When Ba2ZrTiO6 (P4/mmm) (+3.6% shear strain between [100] and [001]) is calculated with HSE03, the theoretical smallest direct gap is 3.128 eV. We ran GFN1-xTB (tight binding) on B5P3As2 (#160) (+1.5% axial strain in the [0001] direction) and found that its theoretical smallest direct gap is 2.857 eV. We ran HSEsol on Pb2SSe (P4/mmm) and found that its theoretical smallest direct gap is 0.695 eV. As measured, PbS0.5Se0.5 (alloy, Fm-3m) has a band gap of 0.33 eV (300 K). We ran DFT-LDA on NaTaN2 (#166) ((0001) biaxial strain, ε = +1.5%) and found that its theoretical smallest direct gap is 1.782 eV. When AgGaS2 (#122) (in the AgGaSe2 lattice) is calculated with PBEsol+D3(BJ), the theoretical smallest direct gap is 0.545 eV. In experiments on unstrained AgGaS2 (I-42d), the band gap is 2.73 eV. We ran GW (G0W0@PBE) on cubic Rb2SnBr6 (external pressure of 4 GPa) and found that its theoretical smallest direct gap is 2.297 eV. We ran TASK on cubic CaZrO3 and found that its theoretical smallest direct gap is 4.867 eV. When ordered Ga1.5Al0.5O3 (#146) ((0001) biaxial strain, ε = -0.8%) is calculated with DFT (PBEsol), the theoretical smallest direct gap is 3.605 eV. Experimentally, Ga1.5Al0.5O3 (alloy, monoclinic beta, C2/m) has a band gap of 5.15 eV (film, XPS energy loss onset). We ran DFT (PBE) on 6H-SiC (#186) and found that its theoretical smallest direct gap is 3.122 eV. When SiC (cubic, F-43m) is measured, the smallest direct gap is 6.0 eV (300 K). When enargite Cu3AsS4 is calculated with PBEsol0, the theoretical smallest direct gap is 1.706 eV. In experiments on it, the smallest direct gap is 1.44 eV (optical and photocurrent spectra). We ran HSE06@PBE on a free-standing 2D crystal of GaSe (uniaxial strain ε_xx = +0.5%, x ∥ shortest lattice vector) and found that its theoretical smallest direct gap is 2.842 eV. When SeICl (#148) is calculated with DFT (PBEsol), the theoretical smallest direct gap is 1.219 eV. We ran WC on Pb2ScNbO6 (Pmm2) and found that its theoretical smallest direct gap is 2.302 eV. As measured, Pb2ScNbO6 (alloy, Pm-3m) has a band gap of 3.2 eV (optical absorption edge). We ran rev-vdW-DF2 on PbS (#186) and found that its theoretical smallest direct gap is 0.601 eV. Measurements on PbS (rocksalt, Fm-3m) find a smallest direct gap of 0.41 eV (300 K). When HfSnO4 (Pnc2) is calculated with GW (G0W0@PBE), the theoretical smallest direct gap is 4.649 eV. We ran mBJ on Lu2O3 (#167) and found that its theoretical smallest direct gap is 6.171 eV. In experiments on Lu2O3 (Ia-3), the band gap is 5.5 eV. We ran HSE06@PBE on In2GaYN4 (#6) (external pressure of 3 GPa) and found that its theoretical smallest direct gap is 1.742 eV. When RbCd2BO3F2 (R32) is calculated with DFT (PBE), the theoretical smallest direct gap is 2.979 eV. We ran DFT (PBEsol) on SnHfSi2O8 (Imm2) and found that its theoretical smallest direct gap is 2.840 eV. When ordered WS1.5Se0.5 (#25) (+1% axial strain in the [001] direction) is calculated with HSE06@PBE, the theoretical smallest direct gap is 1.737 eV. When rock-salt SrTe (#225) ((001) biaxial strain, ε = +0.8%) is calculated with GW (G0W0@PBE), the theoretical smallest direct gap is 3.518 eV. When unstrained SrTe (Fm-3m) is measured, the smallest direct gap is 3.6 eV (optical spectroscopy). We ran r2SCAN meta-GGA on Al3NAs2 (#119) and found that its theoretical smallest direct gap is 0.662 eV. When ordered AlSe0.5S0.5 (#187) ((0001) biaxial strain, ε = +2.4%) is calculated with GW (G0W0@PBE), the theoretical smallest direct gap is 3.016 eV. When hexagonal MoTe2 ((0001) biaxial strain, ε = +2%) is calculated with HSE06@PBE, the theoretical smallest direct gap is 1.361 eV. Experimentally, MoTe2 (P63/mmc) has a smallest direct gap of 1.06 eV (roughly, as the A exciton's energy, at an unstated temperature, by spectroscopic ellipsometry, on exfoliated multilayer flakes). When NaPdPSe4 (#140) ((100) biaxial strain, ε_∥ = -1.5%, ε_⊥ = 0) is calculated with PBE0@PBE, the theoretical smallest direct gap is 2.759 eV. We ran r2SCAN meta-GGA on In4PAs3 (Cm) and found that its theoretical smallest direct gap is 0.305 eV. When cubic Sr2MgWO6 is calculated with DFT (PBE), the theoretical smallest direct gap is 3.045 eV. In the lab, Sr2MgWO6 (I4/m) shows an optical gap of 3.6 eV (onset of absorption, approximate). When ScCu2InO4 (#12) (+3% strain along the [001] axis, no transverse cell relaxation) is calculated with DFT (PBEsol), the theoretical smallest direct gap is 1.193 eV. We ran GW (G0W0@PBEsol) on alpha-GeSe (Pnma) and found that its theoretical smallest direct gap is 1.181 eV. As measured, it has a smallest direct gap of 1.21 eV (orthorhombic layered, 300 K, photoreflectance). When ordered Hf0.5Ti0.5O2 (#4) ((001) biaxial strain, ε = -1.6%) is calculated with DFT (PBEsol), the theoretical smallest direct gap is 2.680 eV. When Sr2ZrSnO6 (#87) (external pressure of 2.5 GPa) is calculated with DFT (PBEsol), the theoretical smallest direct gap is 4.251 eV. We ran PBE0@PBE on a free-standing 2D crystal of ordered In0.5Ga0.5Se (in the InGaS2 lattice) and found that its theoretical smallest direct gap is 3.331 eV.